Calculated properties

MgCd2ZnTe4 (space group P3m1) | PET-OMAD-S (machine-learned potential) | cell volume per atom: 32 Å^3/atom
CoFe (space group C2/m) | DFT (PBEsol) | net spin moment: 0.3 μB/atom [measured: CoFe (Pm-3m): saturation moment per atom 2.4 μB (nearly complete atomic order)]
Cr5B3 (space group I4/mcm), at 12 GPa | r2SCAN meta-GGA | mean density of states in a window of roughly ±0.4 eV centred on EF: 0.710 states/eV per atom
RuGaC (space group P21/m) | r2SCAN meta-GGA | mean density of states in a window of roughly ±0.4 eV centred on EF: 0.417 states/eV per atom
Co2Ni2PtAl5 (space group P2/m) | SevenNet-l3i5 (machine-learned potential) (remark: without LO-TO splitting) | highest phonon wavenumber at q = 0 (without LO–TO splitting): 371 cm^-1
La2Sc3Ga2N7 (space group I4mm) | r2SCAN meta-GGA | mass density: 5.788 g/cm³ | nearest-neighbor distance averaged over all atoms: 2.142 Å | lattice constant a: 3.268 Å | unit cell dimension c: 34.92 Å | average distance from the La site to its first coordination shell: 2.478 Å
RuPtAl2 (space group P4/mmm) | r2SCAN meta-GGA | cell volume per atom: 14 Å^3/atom
PbAl2SnO6 (space group P4/mmm) | mBEEF | cell volume per atom: 10 Å^3/atom
trigonal Se, +4.5% uniaxial strain along [11-20] | rev-vdW-DF2 (remark: without LO-TO splitting) | highest phonon wavenumber at q = 0 (without LO–TO splitting): 201 cm^-1 [measured: unstrained Se (trigonal, P3121): highest zone-centre phonon 237 cm⁻¹ (A1 mode, Raman scattering)]
Co6IrGe4 (space group P3m1) | DFT (PBEsol) | net spin moment: 0.3 μB/atom
scheelite-type YVO4, -3% uniaxial strain along [001] | DD-RSH-CAM | calculated minimum vertical band gap: 5.745 eV [measured: unstrained YVO4 (zircon, I41/amd): band gap 3.8 eV (single crystal, optical absorption and reflectance)]
Sn2VSe4Te2 (space group P3m1) | r2SCAN+rVV10 | calculated band-gap energy: 0.0 eV
CoIrPt4Al8 (space group C2/m), -2.4% biaxial strain in the (010) plane | PET-OMAD-S (machine-learned potential) | energy difference ΔE with respect to the unstrained lattice: 18.02 meV per atom | ⟨σ∥⟩ (tension positive): -8.436 GPa
Sc4ZrNi5 (space group P4/mmm), +3% shear strain between [001] and [100] | r2SCAN meta-GGA | mean density of states in a window of roughly ±0.2 eV centred on EF: 0.750 states/eV per atom | energy difference ΔE with respect to the unstrained lattice: 2.322 meV per atom | shear stress σs: 1.514 GPa
ZrNbSe4 (space group P2/m), -1.5% uniaxial strain along [001] | rev-vdW-DF2 | mean density of states in a window of roughly ±0.2 eV centred on EF: 0.446 states/eV per atom | energy difference ΔE with respect to the unstrained lattice: 1.911 meV per atom | uniaxial stress (+ tensile, − compressive): -1.657 GPa
CS2 (space group P42/mnm), at 4 GPa | HSE06+D3 (remark: doubtful) | reciprocal of the direction-averaged inverse hole effective mass: 0.650 m_e